HgMn<sub>3</sub>SeTe<sub>3</sub> in P3m1, #156 by PET-OMat-S (machine-learned potential) (remark: not the ground state) → lowest Γ-point phonon frequency excluding acoustic modes (imaginary reported as negative) 21.99 cm-1
Pd2Cu in I4/mmm by EAM (force field) → average volume per atom 13.9 A^3/atom
Ga<sub>3</sub>AlAs<sub>2</sub>Bi<sub>2</sub> in Cmm2, #35 by r2SCAN → ΔH<sub>f</sub> -0.19 eV/atom
Co<sub>4</sub>AlIn<sub>2</sub>Ge in Pmmm, #47 by r2SCAN → ΔH<sub>f</sub> 0.05 eV/atom
Ti<sub>2</sub>CoAl in F-43m, #216 by PBEsol+SOC → magnetic moment 0.50 Bohr magnetons per atom
Ag<sub>2</sub>SnGeBr<sub>6</sub> in R3, #146 by LDA → m<sub>e</sub>* 1.16 m0
BaSrLa<sub>2</sub>Pt<sub>8</sub> in Immm, #71 by PBEsol → B<sub>0</sub> 99 GPa
MgSn<sub>2</sub>O<sub>5</sub> in Cmcm, #63 by PET-OMat-S+D3(BJ) (machine-learned potential) → average volume per atom 13.3 A^3/atom
YSbS<sub>3</sub> in P2<sub>1</sub>/m, #11 by r2SCAN → ΔH<sub>f</sub> -1.34 eV/atom
AuAg2Zn in P4/mmm by HSE06 → ΔH<sub>f</sub> -0.11 eV/atom
Al<sub>6</sub>P<sub>3</sub>AsSb<sub>2</sub> in P3m1, #156 by PET-MAD-S 1.6 (machine-learned potential) → single-crystal elastic constant C44 32.30 GPa, Poisson's ratio ν<sub>H</sub> in the Hill approximation 0.267, hardness (Vickers, empirical estimate) 5.625 GPa, speed of sound (longitudinal, polycrystalline) 5.924 km s⁻¹, v<sub>t</sub> (polycrystal) 3.338 km s⁻¹, Debye temperature Θ<sub>D</sub> from the average sound velocity 384.7 K
BaAg<sub>2</sub>Sn<sub>2</sub> in I4/mmm, #139, under biaxial strain of -0.75% in the (100) plane by r2SCAN → density of states within about 0.2 eV of the Fermi energy 0.357 states/eV per atom, elastic strain energy 1.098 meV/atom, direction-averaged in-plane stress σ<sub>ip</sub> (positive for tension) -0.876 GPa
NaLi<sub>2</sub>MoF<sub>6</sub> in R-3, #148, uniaxial strain ∥ [0001]: +1.5% by r2SCAN → calculated energy gap 3.08 eV
HfO2 in P42/nmc by PBEsol (remark: without LO-TO splitting) → highest Γ-point phonon frequency 663 cm-1; vs measured: HfO2 (P21/c): highest zone-centre phonon = 773 cm⁻¹ (Raman scattering)
ordered Sn<sub>0.25</sub>Si<sub>0.25</sub>Ge<sub>0.5</sub> in Pmc2<sub>1</sub>, #26 by r2SCAN → ΔH<sub>f</sub> 0.07 eV/atom
BeAu<sub>2</sub>I<sub>3</sub>Br in Cm, #8 by SevenNet-l3i5 (machine-learned potential) → lowest Γ-point phonon frequency excluding acoustic modes (imaginary reported as negative) 23.01 cm-1